DFT-LDA run on Sn2GeSi in Pmm2, #25 finished: density of states within about 0.2 eV of the Fermi level = 0.076 states/eV per atom
DFT (PBEsol) run on AgTaCl6 in R-3, #148, external pressure of 1.5 GPa finished: lowest optical phonon at the zone centre (negative if imaginary) = 52.70 cm⁻¹
hybrid DFT (HSE06) run on Na3As-type potassium arsenide in P63/mmc, #194 finished: computed band gap = 0.68 eV
DFT (r2SCAN) run on yttrium orthoaluminate (YAlO3) in Imma, #74, uniaxially strained by -3% along [100], zero transverse strain finished: lowest optical phonon at the zone centre (negative if imaginary) = 88.00 cm⁻¹, mean electronic relative permittivity = 3.942, long-wavelength refractive index (mean over directions) = 1.985 [expt.: unstrained YAlO3 (Pnma): refractive index = 1.95 (single crystal, at 370 nm, Ce-activated); unstrained YAlO3 (orthorhombic distorted perovskite (Pbnm), Pnma): electronic permittivity = 3.7 (single crystal, along c, 300 K, spectroscopic ellipsometry)]
DFT (r2SCAN) run on CsNaO2Cl in Cm finished: density of states within about 0.2 eV of the Fermi level = 1.580 states/eV per atom
DFT (r2SCAN) run on ZrAu2Ga in Fm-3m finished: density = 12.70 g/cm³, mean distance to the nearest neighbour = 2.867 Å, lattice constant a = 6.620 Å, mean distance from the Au site to its 8 nearest neighbours = 2.867 Å
DFT (PBEsol) run on Sr2AuAg in P4/mmm, #123 (remark: without LO-TO splitting) finished: highest zone-center phonon = 134 cm-1
rev-vdW-DF2 run on Li2Ga2Se3S in C2, #5 finished: volume = 22.9 Å³/atom
HSE12 run on Ir4Bi3SbP4 in P1, #1 (remark: doubtful: it includes the strain energy of another functional's geometry) finished: energy of mixing from IrSbP and IrBiP in the P21/c structure = 6.567 meV/atom
hybrid DFT (HSE06) run on In2PdNi in P4/mmm, #123 finished: density of states within about 0.2 eV of the Fermi level = 0.326 states/eV per atom, mean Fermi velocity = 9.525 10⁵ m/s
DFT (r2SCAN) run on Fe3Cu4Ga in P4/mmm, #123, lattice fixed to that of Fe3Co4Ga finished: lowest optical phonon at the zone centre (negative if imaginary) = -40.11 cm⁻¹
DFT-LDA run on MgZr3Pt2PdAl2 in Amm2, #38 finished: density of states within about 0.2 eV of the Fermi level = 0.531 states/eV per atom
optB86b-vdW run on Mg5InZn in P4/mmm, #123 finished: formation energy = -0.03 eV/atom
DFT (r2SCAN) run on CuIn3Sb2Te2 in P-4m2, -3% uniaxial strain along [100] finished: energy relative to the unstrained cell = 5.799 meV/atom, uniaxial stress, positive in tension = -1.886 GPa
DFT (PBEsol) run on TiNiIn in P63/mmc, #194 finished: volume = 15.3 Å³/atom
PET-OMat-S (machine-learned potential) run on MgIn2ZrN4 in I-42m, #121 finished: elastic constant C44 = 65.66 GPa, Poisson's ratio (Hill average) = 0.317, longitudinal speed of sound in a polycrystal = 5.854 km/s, transverse speed of sound in a polycrystal = 3.033 km/s, elastic Debye temperature = 407.5 K